First-principles data

Ti (Fm-3m) by PET-OMat-S (machine-learned potential) => atomic volume 17.2 Å^3/atom [observed: Ti (P63/mmc): volume 17.66 Å³/atom (diffraction)]
tetragonal ordered ZnS0.25Se0.75 (P4/mmm) by DFT-PBEsol => atomic volume 17.7 Å^3/atom